First-principles data

In2Au3Sb5 (R3m), (11-20) surface, 6.7 Å film by WC (remark: doubtful: it includes the strain energy of another functional's geometry) → specific surface energy 0.2 J/m2
MgZnO2 (R3m), Ag substituting for Zn (site 2 of 2), 1 in 8 by PBEsol+U+D3(BJ) → calculated maximum gap around the Fermi energy 1.009 eV, calculated energy of the lowest unoccupied state relative to the highest occupied state 0.000 eV; vs lab value: MgZnO2 (alloy, P63mc): band gap = 4.5 eV (film)
trigonal Pb2SnSe3 (P-3m1, #164), neutral missing selenium atom (next to 6 Pb), 24-atom cell by DFT-PBE → calculated energy of the lowest unoccupied state relative to the highest occupied state 0.000 eV
monoclinic In2GaAs3 (Cc, #9), (010)-oriented surface, 6.3 Å film by vdW-DF-C09 → electron affinity 4.7 eV
trigonal TiWC (P3m1, #156) by DFT-PBE → N(E) within ~0.2 eV of EF 0.328 states/eV per atom, ⟨vF⟩ 2.194 10⁵ m/s, G_Hill 123.3 GPa, Young's modulus E in the Hill approximation 316.2 GPa, elastic stiffness coefficient c11 447.6 GPa, elastic stiffness coefficient c12 159.6 GPa
rhombohedral In3Ga2P4As (R3m, #160) by DFT-PBE → unit cell dimension a 4.119 Å, unit-cell edge length c 50.65 Å, volumetric mass density 4.570 g/cm3, mean distance to the closest neighbouring atom 2.489 Å, closest atom–atom distance 2.382 Å
rhombohedral AgCuBr2 (R3m, #160), mercury incorporated on the silver sublattice, 1 in 7 by DFT-PBE → unit cell dimension a 4.194 Å, unit-cell edge length c 21.44 Å, ⟨d⟩ from the doped site to its 4 NNs 2.892 Å, atomic volume change ΔΩ/Ω0 0.773 %
HfGe3O8 (P2/m) by rSCAN (remark: doubtful: it includes the strain energy of another functional's geometry) → formation energy per atom -2.3 eV per atom
SiO2, (001) film, about 9 Å thick, with Se for the outermost O by rev-vdW-DF2 → IP 6.5 eV
monoclinic SnGeSTe (Cm, #8), (010)-oriented surface, 8.4 Å film by DFT-PBE → mean distance to the closest neighbouring atom 2.619 Å, film thickness t from the outermost nuclear positions 6.580 Å, closest atom–atom distance 2.421 Å
BaPbZr2O6 (Amm2), neutral O vacancy (6-fold site), 30-atom cell, from the pure elements by DFT-PBEsol → formation enthalpy 6.3 eV
face-centered cubic Sc, silver on a lattice site, 1 in 27 by DFT-PBEsol (remark: doubtful: the k-mesh, or the interpolation on it, may be too coarse) → N(E) within ~0.4 eV of EF 1.772 states/eV per atom
rhombohedral PtTe (R-3m, #166), 2D sheet, 2 layers by LDA (VWN)+SOC → N(E) within ~0.2 eV of EF 0.476 states/eV per atom
rock-salt CsF (Fm-3m), (110) surface, 6.3 Å film by DFT-PBEsol → IP 5.0 eV
trigonal Zr4Nb2C3N3 (P-3m1, #164) by optB86b-vdW → N(E) within ~0.4 eV of EF 0.298 states/eV per atom
Si2CGe (P63mc), (11-20) surface, 5.1 Å film by DFT-PBEsol → mean distance to the closest neighbouring atom 1.988 Å, film thickness t from the outermost nuclear positions 4.673 Å, closest atom–atom distance 1.784 Å
orthorhombic CoNiB (Ima2, #46) by TPSS → N(E) within ~0.4 eV of EF 0.974 states/eV per atom, spin polarization P close to the Fermi level -40.73 %, maximum local spin moment 0.750 μB
rock-salt BaSe (Fm-3m, #225), (110)-oriented surface, 11.6 Å film by PBEsol+D3 → electron affinity 2.3 eV; vs lab value: BaSe (cubic, Fm-3m): electron affinity = 0.95 eV (298 K)
tetragonal CsMnSb (P4/nmm, #129), neutral boron interstitial defect, 24-atom cell, from the pure elements by MACE-MPA-0 (machine-learned potential) → formation enthalpy 0.7 eV
monoclinic TaTiS2Se2 (C2/m, #12) by DFT-PBE (remark: doubtful: it includes the strain energy of another functional's geometry) → formation energy per atom -1.1 eV per atom
monoclinic In2B2AsP3 (Pm, #6), cadmium incorporated on the indium sublattice (next to 4 P), 25% Cd by DFT (r2SCAN) → calculated energy of the lowest unoccupied state relative to the highest occupied state 0.000 eV
β-Ge3N4 (P63/m, #176), (0001)-oriented surface, 6.2 Å film by DFT-PBE → IP 6.2 eV
trigonal NiZnSn2 (P-3m1, #164), silver incorporated on the zinc sublattice, under -2% of biaxial strain in the (0001) plane, 11.1% Ag by DFT (r2SCAN) → N(E) within ~0.4 eV of EF 0.344 states/eV per atom
WSiC2 (P63mc) by RPBE → N(E) within ~0.4 eV of EF 0.389 states/eV per atom
In2AlPAs2 (Cm) by PET-MAD-S 1.6 (machine-learned potential) → B0 63 GPa
WC-type TaC, (11-20)-oriented surface, 6.0 Å film by DFT-PBEsol → mean distance to the closest neighbouring atom 2.107 Å, film thickness t from the outermost nuclear positions 4.318 Å, closest atom–atom distance 2.035 Å
trigonal In2Ga2Se3Te (P3m1, #156), neutral indium-on-gallium antisite defect (next to 1 In and 3 Se), 32-atom cell by DFT (LDA) → calculated energy of the lowest unoccupied state relative to the highest occupied state 0.086 eV
trigonal NbWS2Se2 (P3m1, #156), indium incorporated on the niobium sublattice, 1 in 4 by PBE+D3(BJ) → unit cell dimension a 3.309 Å, unit-cell edge length c 12.44 Å, ⟨d⟩ from the doped site to its 6 NNs 2.639 Å, atomic volume change ΔΩ/Ω0 2.185 %
body-centered cubic Nb, (110)-oriented surface, 11.7 Å film by DFT-PBEsol → work function 4.3 eV; vs lab value: work function = 4.96 eV (single crystal, (110) face, Kelvin probe force spectroscopy)
SrI2 (Pnma), (100) surface, 12.6 Å film by HSE06@PBE → IP 6.9 eV
HfSn2S6, 2D sheet by revPBE → average electron effective mass 0.35 mₑ
rutile SnO2 (P42/mnm, #136), (100)-oriented surface, 7.2 Å film by DFT-PBEsol → IP 8.0 eV; vs lab value: SnO2 (P42/mnm): ionisation energy = 8.6 eV